Calculated properties

compound; space group; case; method; remark; result; measured
Na2W2O7; Cmce; -; DFT-HSE06; of the electrons alone, at long wavelengths; "refractive index 1.71; birefringence 0.165"; -
blue bronze K3Mo10O30; -; -; vdW-DF-cx; -; formation energy -2.08 eV per atom; -
BiCuOSe; P4/nmm, No. 129; -; optB86b-vdW; -; volume 17.4 Å³ per atom; -
AgNbO3; Pbcm, No. 57; at the r2SCAN geometry; G0W0 from HSE06; -; calculated least direct gap 3.70 eV; optical gap = 2.8 eV (roughly, at an unstated temperature, by optical absorption, on a polycrystal)
ZrS3; P2_1/m, No. 11; -; r2SCAN+D3; -; volume 20.8 Å³ per atom; -
calcite-type ZnCO3; -; -; r2SCAN0; -; volume 9.2 Å³ per atom; volume = 9.39 Å³/atom (diffraction)
Hf2InC MAX phase; P63/mmc; -; MS2; -; formation energy -0.73 eV per atom; -
AsSeI; P2_1/c, No. 14; geometry from r2SCAN plus rVV10 nonlocal correlation; evGW0; -; calculated band gap 2.35 eV; -